CaZnAl [P-62m]; PET-MAD-S 1.6 (machine-learned potential) (remark: without LO-TO splitting); highest optical phonon frequency at Γ: 269 cm^-1
Si5C3Ge2 [I-4m2]; HISS (remark: without LO-TO splitting); highest optical phonon frequency at Γ: 772 cm^-1
ordered Mg$_{0.25}$Cd$_{0.75}$S$_{0.5}$Se$_{0.5}$ [R3m, no. 160], under biaxial strain of -2% in the (0001) plane; PET-OMat-S (machine-learned potential) (remark: without LO-TO splitting); highest optical phonon frequency at Γ: 291 cm^-1
ordered Ga$_{0.75}$Al$_{0.25}$P$_{0.25}$As$_{0.75}$ [Amm2, no. 38], under biaxial strain of +1.5% in the (001) plane; PET-OMAD-S+D3(BJ) (machine-learned potential) (remark: without LO-TO splitting); highest optical phonon frequency at Γ: 372 cm^-1
ScY$_{4}$N$_{5}$ [I4/m, no. 87]; HSE06 hybrid DFT (remark: without LO-TO splitting); highest optical phonon frequency at Γ: 519 cm^-1
Sc$_{2}$TiGa [P4/mmm, no. 123]; HSE06 hybrid DFT (remark: without LO-TO splitting); highest optical phonon frequency at Γ: 242 cm^-1
CaRhAl$_{5}$ [P4/mmm, no. 123]; DFT (PBEsol) (remark: without LO-TO splitting); highest optical phonon frequency at Γ: 349 cm^-1
CdBiS2I [C2/m], on the lattice of MgBiS2I; HSE06 hybrid DFT (remark: without LO-TO splitting); highest optical phonon frequency at Γ: 309 cm^-1
HfO2 [P42/nmc], +1.8% shear strain between [001] and [110]; DFT (PBEsol) (remark: without LO-TO splitting); highest optical phonon frequency at Γ: 665 cm^-1; vs measured: unstrained HfO2 (P21/c): highest zone-centre phonon = 773 cm⁻¹ (Raman scattering)
ordered Ga$_{1.5}$Al$_{1.5}$NSb$_{2}$ [P3m1, no. 156]; r2SCAN meta-GGA (remark: without LO-TO splitting); highest optical phonon frequency at Γ: 700 cm^-1
Mo2N [R-3m]; r2SCAN meta-GGA (remark: without LO-TO splitting); highest optical phonon frequency at Γ: 625 cm^-1
LaAu$_{4}$ [I4/mmm, no. 139]; DFT (PBEsol) (remark: without LO-TO splitting); highest optical phonon frequency at Γ: 176 cm^-1
BaMg$_{2}$S$_{3}$ [P-3m1, no. 164]; DFT (PBEsol) (remark: without LO-TO splitting); highest optical phonon frequency at Γ: 345 cm^-1
ScPtNiZn [I-4m2, no. 119]; HSE06 hybrid DFT (remark: without LO-TO splitting); highest optical phonon frequency at Γ: 281 cm^-1
HgZn4SSe4 [R3m], +1% biaxial strain in the (10-10) plane; MACE-MPA-0 (machine-learned potential) (remark: without LO-TO splitting); highest optical phonon frequency at Γ: 288 cm^-1
GaGeP [P3m1], +1.5% shear strain between [0001] and [11-20]; DFT (PBEsol) (remark: without LO-TO splitting); highest optical phonon frequency at Γ: 369 cm^-1
MgYCuZn [F-43m]; PET-MAD-S 1.6 (machine-learned potential) (remark: without LO-TO splitting); highest optical phonon frequency at Γ: 217 cm^-1
HfMoS$_{3}$Te [P3m1, no. 156], at p = 4 GPa; rVV10 (remark: without LO-TO splitting); highest optical phonon frequency at Γ: 422 cm^-1
A15 Nb$_{3}$Os [Pm-3n, no. 223]; DFT (PBEsol) (remark: without LO-TO splitting); highest optical phonon frequency at Γ: 307 cm^-1
NbW4Mo [C2/m], +3% uniaxial strain along [010], other dimensions held; DFT (PBEsol) (remark: without LO-TO splitting); highest optical phonon frequency at Γ: 260 cm^-1
Ti$_{3}$Au [P4/mmm, no. 123], using the Ti$_{3}$Cu cell parameters; r2SCAN meta-GGA (remark: without LO-TO splitting); highest optical phonon frequency at Γ: 321 cm^-1
ordered WSe$_{1.25}$Te$_{0.75}$ [P3m1, no. 156]; rVV10 (remark: without LO-TO splitting); highest optical phonon frequency at Γ: 280 cm^-1
Cu$_{2}$CdSiSe$_{4}$ [Pmn2$_{1}$, no. 31], applied [100]–[001] shear of +4.5%; DFT (PBEsol) (remark: without LO-TO splitting); highest optical phonon frequency at Γ: 406 cm^-1
Sr$_{2}$AsCl [R-3m, no. 166]; DFT-LDA (remark: without LO-TO splitting); highest optical phonon frequency at Γ: 169 cm^-1
Ba$_{2}$RuAlO$_{6}$ [Fm-3m, no. 225], applied [110]–[001] shear of +4.5%; HSE06 hybrid DFT (remark: not the ground state; without LO-TO splitting); highest optical phonon frequency at Γ: 750 cm^-1
Li$_{5}$AgH$_{4}$At$_{2}$ [C222, no. 21]; DFT (PBEsol) (remark: without LO-TO splitting); highest optical phonon frequency at Γ: 907 cm^-1
dehydroxylated pyrophyllite (Al$_{2}$Si$_{4}$O$_{11}$), uniaxial ε_[010] = +1.5%, ε$_{⊥}$ = 0; SevenNet-l3i5+D3(BJ) (machine-learned potential) (remark: without LO-TO splitting); highest optical phonon frequency at Γ: 1092 cm^-1
Ba$_{3}$Al$_{3}$Ge$_{2}$SbO$_{14}$ [P321, no. 150]; DFT (PBEsol) (remark: without LO-TO splitting); highest optical phonon frequency at Γ: 839 cm^-1
WAlO4 [Cmmm], +2% biaxial strain in the (001) plane, other dimensions held; HSE06 hybrid DFT (remark: without LO-TO splitting); highest optical phonon frequency at Γ: 847 cm^-1
CoPdAgIn [Pmmm, no. 47], applied [001]–[010] shear of +3%; r2SCAN meta-GGA (remark: without LO-TO splitting); highest optical phonon frequency at Γ: 196 cm^-1
CaRuNiO6 [P312]; r2SCAN meta-GGA (remark: without LO-TO splitting); highest optical phonon frequency at Γ: 708 cm^-1
Ir$_{2}$Ni [P-3m1, no. 164], -1% axial strain in the [11-20] direction; r2SCAN meta-GGA (remark: without LO-TO splitting); highest optical phonon frequency at Γ: 264 cm^-1